First-principles data

| formula | space group | case | experiment | functional | remark | ionization potential [eV] |
|---|---|---|---|---|---|---|
| ordered Mg0.5Zn0.5S | P-4m2 | (100) face, outermost layer ZnS, subsurface MgS, from the bulk band edges | - | DFT-r2SCAN | - | 6.9 |
| In3SbS6 | P21/m | (100) face, outermost layer In, subsurface 2 S, from the bulk band edges | - | DFT-HSE06 | - | 7.3 |
| Li2BeSiO4 | Pc | (011) surface, ending in half a plane of Li over LiO, from the bulk band edges | - | DFT-r2SCAN | - | 6.5 |
| C4H6DyFO6 | C2/m | (001) face, outermost layer 2 H, subsurface O and 2 O, from the bulk band edges | - | DFT-HSE06 | 4f levels left out | 7.8 |
| ordered Cd0.5Zn0.5Se | I-42d | (101) face, outermost layer half a layer of Se, subsurface Zn, from the bulk band edges | - | r2SCAN+rVV10 | - | 6.5 |
| ZnSnP2 | P-4m2 | (001) face, outermost layer half a layer of Zn, subsurface P, from the bulk band edges | ZnSnP2 (I-42d): ionisation energy = 5.2 eV | DFT-r2SCAN | - | 4.8 |
| chalcopyrite CdSnP2 | I-42d | (103) surface, ending in half a plane of P over Sn, P and Cd, from the bulk band edges | - | r2SCAN+rVV10 | - | 5.1 |
| Tl6SCl4 | P4/mnc | (001) face, outermost layer half a layer of Cl, subsurface Tl, from the bulk band edges | - | DFT-HSE06 | - | 5.5 |
| marcasite FeTe2 | - | (010) face, outermost layer Te, subsurface Fe, from the bulk band edges | - | DFT-HSE06 | - | 4.8 |
| GeV4S8 | F-43m | (100) face, outermost layer 2 S, subsurface 2 S and 2 V, from the bulk band edges | - | DFT-r2SCAN | - | 5.3 |
| AgZn2AlTe4 | I-42m | (110) face, outermost layer AgAlTe2, subsurface Te, from the bulk band edges | - | r2SCAN+rVV10 | - | 5.3 |
| K3O(NO2) | I4cm | (310) face, outermost layer O, subsurface K, O and 2 N, from the bulk band edges | - | DFT-HSE06 | - | 3.0 |
| FeV2Se4 | Cm | (20-1) face, outermost layer Se, subsurface Se and Fe, from the bulk band edges | - | DFT-r2SCAN | - | 5.5 |
| hexagonal perovskite Ba3Cr2WO9 | - | (10-12) face, outermost layer half a layer of Ba, subsurface BaO2, from the bulk band edges | - | r2SCAN+U | - | 3.4 |
| ordered ZnTe0.25Se0.75 | R3m | (10-116) face, outermost layer Zn4TeSe3, subsurface Zn4TeSe3, from the bulk band edges | - | DFT-HSE06 | - | 5.5 |
| Ba2GdMoO6 | C2/m | (001) face, outermost layer O, subsurface GdMoO2, from the bulk band edges | - | r2SCAN+U | - | 4.1 |
| K3FeO3 | C2/m | (11-1) surface, ending in K over K2O, from the bulk band edges | - | r2SCAN+U | - | 2.7 |
| LaSeCl | Pnma | (100) face, outermost layer Se, subsurface Cl, from the bulk band edges | - | r2SCAN+rVV10 | - | 6.7 |
| Al2HfO5 | Cmcm | (100) surface, ending in Al2HfO5 over Al2HfO5, from the bulk band edges | - | DFT-r2SCAN | - | 6.4 |
| Mn3In2Sb3O14 | C2/m | (110) surface, ending in half a plane of O over O, from the bulk band edges | - | r2SCAN+U | - | 5.9 |
| SrCo2(PO4)2 | P-1 | (001) face, outermost layer Co, subsurface O, from the bulk band edges | - | r2SCAN+U | - | 6.3 |
| FeF3 | Pm-3m | (111) surface, ending in half a plane of F over Fe, from the bulk band edges | - | DFT-HSE06 | - | 12.2 |
| NaCdVO4 | Cmcm | (110) surface, ending in O over V, Na and 2 O, from the bulk band edges | - | DFT-HSE06 | - | 7.9 |
| MgZn2S3 | Imm2 | (010) face, outermost layer ZnS, subsurface MgS, from the bulk band edges | - | DFT-HSE06 | - | 7.1 |
| Rb2Pt(CN)4 | Imma | (100) surface, ending in half a plane of Rb over N, from the bulk band edges | - | DFT-r2SCAN | - | 4.8 |
| Bi2Cu2O2TeS | P4mm | (102) face, outermost layer Cu, subsurface O and S, from the bulk band edges | - | DFT-HSE06 | - | 4.6 |
| Hg2ZnS3 | P3m1 | (11-20) face, outermost layer Hg2ZnS3, subsurface Hg2ZnS3, from the bulk band edges | - | DFT-r2SCAN | - | 5.7 |
| ReO2F3 | P21/c | (001) surface, ending in O over O and F, from the bulk band edges | - | r2SCAN+rVV10 | - | 9.4 |
| Be2C | Fm-3m | (110) surface, ending in Be2C over Be2C, from the bulk band edges | - | DFT-r2SCAN | - | 4.7 |
| SrSiO3 | P-1 | (011) surface, ending in O over Sr, from the bulk band edges | - | DFT-r2SCAN | - | 6.5 |
| Sr2ZnAsN | P21/m | (10-1) surface, ending in As over Sr, from the bulk band edges | - | DFT-HSE06 | - | 3.6 |
| K2AgF4 | P21/c | (010) face, outermost layer F, subsurface K, from the bulk band edges | - | DFT-HSE06 | - | 6.6 |